Simulation summary

Q: What does r2SCANh give for Co2SiO4 (Pnma)?
A: The calculated E_g (direct) is 3.08 eV.

Q: What does mTASK give for CuHgSe2O6 (P2_1/c) (using the r²SCAN-relaxed structure)?
A: The calculated E_g (direct) is 2.08 eV.

Q: What does revPBE+D3 give for columbite Nb2CoO6 (remark: D3 may have made this false)?
A: The calculated E_g (direct) is 0.46 eV.

Q: What does G₀W₀@r2SCAN give for LiH (Fm-3m) (using the r²SCAN-relaxed structure)?
A: The calculated E_g (direct) is 5.46 eV.

Q: What does r2SCANh give for euclase (BeAlSiO5H)?
A: The calculated E_g (direct) is 7.49 eV.

Task: estimate the r2SCAN+D4 result for BiPS4 (Ibca).
Answer: calculated E_g (direct) 1.82 eV

Task: estimate the LAK result for ferroelectric TaLiO3.
Answer: calculated E_g (direct) 4.59 eV
Experimentally, it has a smallest direct gap of 4.9 eV (298 K).

Task: estimate the HSE06+D3 result for NiTa2O6 (P42/mnm) (remark: D3 may have made this false).
Answer: calculated E_g (direct) 4.59 eV

Q: What does B3LYP give for Cu2MgSiS4 (Pmn21)?
A: The calculated E_g (direct) is 3.23 eV.
Experiment gives Cu2MgSiS4 (Pmn21) a band gap of 3.2 eV (orthorhombic).

Task: estimate the DFT-PBEsol result for CuP2 (P21/c).
Answer: calculated E_g (direct) 0.80 eV

Task: estimate the AM05 result for lillianite (Bi2Pb3S6).
Answer: calculated E_g (direct) 0.65 eV

Q: What does PBE0 give for TiCu2Rb2S4 (P4_2/mcm)?
A: The calculated E_g (direct) is 3.78 eV.

Task: estimate the G₀W₀@r2SCAN result for orthorhombic Sb2Se3 (Pnma) (on the r2SCAN+rVV10 structure).
Answer: calculated E_g (direct) 1.49 eV
In experiments on it, the smallest direct gap is 1.22 eV.

Task: estimate the CAM-B3LYP result for CdCl2-type CoCl2 (using the Hubbard-U-corrected r2SCAN-rVV10 structure).
Answer: calculated E_g (direct) 7.28 eV
In experiments on it, the optical gap is 3.35 eV (single crystal, charge-transfer absorption edge).

Q: What does r2SCAN0 give for CdK3B5O10 (P2_1/c)?
A: The calculated E_g (direct) is 6.84 eV.

Q: What does r2SCAN0 give for tetragonal KN3?
A: The calculated E_g (direct) is 6.62 eV.

Task: estimate the HSE06 with spin-orbit coupling result for half-Heusler ZrNiSn (F-43m) (on the r2SCAN structure).
Answer: calculated E_g (direct) 1.08 eV
As measured, it has a smallest direct gap of 1.0 eV (half-Heusler, single crystal, optical reflectivity with Kramers-Kronig analysis).

Task: estimate the DFT (LDA) result for double perovskite NbInCa2O6.
Answer: calculated E_g (direct) 3.79 eV

Task: estimate the r2SCAN+D3 result for Cu2Cs3I5 (Pnma).
Answer: calculated E_g (direct) 2.98 eV
As measured, Cu2Cs3I5 (Pnma) has a band gap of 3.8 eV (single crystal).

Q: What does BLYP give for FeKO2 (Pbca)?
A: The calculated E_g (direct) is 1.65 eV.

Q: What does DFT (LDA) give for pyrochlore La2Hf2O7 (Fd-3m)?
A: The calculated E_g (direct) is 4.19 eV.

Task: estimate the AM05 result for AlSrLiF6 (P-31c).
Answer: calculated E_g (direct) 7.57 eV
When it is measured, the optical gap is 10.4 eV (optical absorption edge).

Task: estimate the G₀W₀@r2SCAN, plus r2SCAN's shift by spin-orbit coupling result for wurtz-kesterite SnZnLi2Se4 (using the r²SCAN-relaxed structure).
Answer: calculated E_g (direct) 3.01 eV
Experimentally, it has a band gap of 2.0 eV (powder, diffuse reflectance).

Task: estimate the revPBE result for tetragonal TlSe.
Answer: calculated E_g (direct) 0.96 eV
Experiment gives TlSe (I4/mcm) a smallest direct gap of 0.99 eV (in the basal plane, polarised optical measurement).